- Mn3Al2Si3O12 in Ia-3d: LAK compression modulus 178 GPa; vs experiment: bulk modulus = 178.8 GPa (Brillouin scattering)
- tetragonal lithium lutetium fluoride in No. 88: vdW-DF-cx compression modulus 86 GPa; vs experiment: bulk modulus = 85 GPa (scheelite, 298 K, Birch-Murnaghan fit, synchrotron powder XRD)
- trigonal lead germanate in No. 143: vdW-DF2 compression modulus 36 GPa; vs experiment: bulk modulus = 39.44 GPa (trigonal, single crystal, 298 K, Hill average of single-crystal constants, adiabatic, resonance)
- NaCl-type hafnium carbide: LDA compression modulus 262 GPa; vs experiment: bulk modulus = 242 GPa (B1 NaCl, 298 K)
- FeAl2O4 in Fd-3m: r²SCAN compression modulus 210 GPa; vs experiment: bulk modulus = 210.3 GPa (single crystal, MHz ultrasonics)
- fcc silver: vdW-DF2 compression modulus 62 GPa; vs experiment: bulk modulus = 100.7 GPa (fcc)
- α-quartz-type gallium arsenate: LAK compression modulus 39 GPa
- orthorhombic cesium lead bromide: r2SCAN0 compression modulus 19 GPa; vs experiment: bulk modulus = 15.5 GPa
- Bi2MnTe4 in R-3m: AM05 compression modulus 20 GPa
- rock salt ytterbium telluride: rev-vdW-DF2 compression modulus 40 GPa; vs experiment: bulk modulus = 46 GPa (298 K)
- hexagonal holmium manganite in No. 185: HSE06+D3 compression modulus 182 GPa
- chalcopyrite copper indium diselenide in No. 122: r2SCAN0 compression modulus 62 GPa; vs experiment: bulk modulus = 75 GPa
- KAl3(SO4)2(OH)6 in R-3m: B3LYP, Reuss's bound, as under hydrostatic pressure compression modulus 44 GPa
- halite (sodium chloride): r2SCAN+rVV10 compression modulus 30 GPa; vs experiment: bulk modulus = 24 GPa (300 K)
- cubic niobium in No. 229: GGA-PBE compression modulus 171 GPa; vs experiment: bulk modulus = 175.7 GPa (isothermal, diamond anvil cell XRD)
- cubic sodium in No. 229: BLYP compression modulus 7 GPa; vs experiment: bulk modulus = 6.3 GPa (299 K, direct isothermal compression)